Computed values

NiMgKO6I (space group P312, no. 149), +1.2% biaxial strain in the (0001) plane / r2SCAN / lattice constant a 5.246 Å / unit-cell parameter c 6.443 Å / density 3.730 g/cc / avg. NN distance r_NN 2.034 Å / min. O–1NN distance 1.899 Å / longest center-to-vertex distance in the O coordination polyhedron 2.094 Å
rock salt TiN, +1% uniaxial strain along [111] / PBE / lattice constant a 4.256 Å / density 5.330 g/cc / avg. NN distance r_NN 2.128 Å / min. Ti–1NN distance 2.128 Å / longest center-to-vertex distance in the Ti coordination polyhedron 2.128 Å / strain averaged over the two transverse directions -0.256 %; vs measured: unstrained TiN (Fm-3m): density 5.43 g/cm³ (theoretical (fully dense) value); unstrained TiN (rock salt, Fm-3m): a = 4.24 Å (300 K)